Simulation summary

## monoclinic Nb3N [P21/m]
r2SCAN results
mean atomic volume: 15.0 Å³ per atom

## (110)-oriented tetragonal NaCaSb surface [P4/nmm]
r2SCAN results
remark: may be polar
surface energy: 0.69 J/m^2

## Cr4AlC3 [P63/mmc]
r2SCAN results
net magnetization: 0.00 μ_B/atom

## tetragonal MnNH [P4/nmm]
r2SCAN+rVV10 results
density: 3.90 g/cm^3
decomposition energy ΔE_d (compound minus competing phases): 84 meV per atom
atomization energy per atom: 3.97 eV per atom

## (311)-oriented cubic Laves phase CeNi2 surface, spin-restricted
r2SCAN results
surface energy: 1.44 J/m^2

## (001)-oriented tetragonal Sc2Bi surface [P4/nmm]
r2SCAN+rVV10 results
surface energy: 0.85 J/m^2

## triclinic Mn2Au2O5 [P-1]
r2SCAN+U results
remark: the magnetic order is undecided
max. atomic moment: 3.39 μB
volume magnetization μ_0M: 0.66 T
absolute DOS spin polarization at E_F: 1 %
energy advantage of parallel spin alignment over the best alternative arrangement: 0.0 meV per magnetic atom

## orthorhombic Fe12Pd4N3 [Pmm2]
r2SCAN results
net magnetization: 1.87 μ_B/atom

## orthorhombic PuCuHg [Imma]
r2SCAN results
density: 13.79 g/cm^3
decomposition energy ΔE_d (compound minus competing phases): 68 meV per atom
atomization energy per atom: 2.72 eV per atom
DOS at the Fermi level: 0.83 per eV per atom

## (110)-oriented orthorhombic CrMo2F9 surface [Cmcm]
r2SCAN+U results
surface energy: 0.65 J/m^2

## monoclinic Ta3WCoNi3B4 [Pm]
r2SCAN results
K_0: 305 GPa

## cubic Hf3Cr2GaN [Fd-3m]
r2SCAN results
formation energy: -0.69 eV per atom

## hexagonal trifluoroborane [P63/m]
r2SCAN+rVV10 results
mean atomic volume: 12.0 Å³ per atom
observed: BF3 (P-1): volume 14.54 Å³/atom (diffraction)

## cubic YScF6 [Fm-3m]
AFQMC on cohesion (against r2SCAN) results
change in cohesive energy on going from DFT to auxiliary-field QMC: 0.02 eV per atom

## orthorhombic ordered K0.5Na0.5Ba0.5Sr0.5Ir3Ge3 [Pmm2]
r2SCAN results
net magnetization: 0.00 μ_B/atom

## orthorhombic KGe2N3 [Cmc21]
HSE06 results
calculated E_gap: 3.25 eV

## monoclinic Ba2NiGe2P5 [C2/m]
r2SCAN results
density: 4.45 g/cm^3
decomposition energy ΔE_d (compound minus competing phases): 148 meV per atom
atomization energy per atom: 3.92 eV per atom
DOS at the Fermi level: 0.17 per eV per atom

## La2Th3 [R-3m]
r2SCAN+rVV10 results
formation energy: 0.04 eV per atom

## TaAu2 [P4/nmm], no spin
r2SCAN results
mean atomic volume: 17.6 Å³ per atom

## orthorhombic MgAl2TiO6 [Pna21]
r2SCAN+rVV10 results
formation energy: -3.32 eV per atom

## triclinic Ni2MoO6 [P-1]
r2SCAN+U results
net magnetization: 0.00 μ_B/atom

## orthorhombic Mg7Si2Sb2 [Cmm2]
r2SCAN results
K_0: 46 GPa

## triclinic Co2Ni13 [P-1]
r2SCAN+DMFT at 600 K with a fixed double counting, paramagnetic results
paramagnetic DMFT band gap: 0.0 eV
maximum instantaneous local moment along a single axis (DMFT): 1.64 μB
largest dynamically screened local magnetic moment along a single axis in the paramagnetic phase (DMFT): 0.97 μB

## FeVO(PO4) [C2/c]
r2SCAN+U results
net magnetization: 0.25 μ_B/atom

## Ca2La2O5 [P21/c]
r2SCAN results
calculated minimum vertical gap between the valence and conduction bands: 3.56 eV

## Ta2TcC2 [P4/nmm]
r2SCAN results
shear modulus μ: 192.6 GPa
Young's modulus: 482 GPa

## rhombohedral ZrNbC2 [R-3m]
r2SCAN results
K_0: 271 GPa

## (215)-oriented tetragonal Ti3W5Ru2 surface [P4/mmm]
r2SCAN results
surface energy: 3.35 J/m^2

## orthorhombic VNi3P3 [Pnma]
r2SCAN+rVV10 results
mean atomic volume: 12.1 Å³ per atom

## orthorhombic V4O9(OH) [Aem2], transition: Néel
r2SCAN+U linear response results
mean-field Néel temperature T_N from linear-response theory: 65 K
linear-response Curie–Weiss temperature Θ_CW: -60 K
energy width of the spin-wave dispersion from a linear-response (LR) calculation: 36 meV
magnon velocity from linear response: 19.5 km s⁻¹

## HgVTe2 [P63/mmc]
r2SCAN results
formation energy: -0.29 eV per atom

## orthorhombic Ca3SnO4 [Pmc21]
r2SCAN results
calculated E_gap: 0.00 eV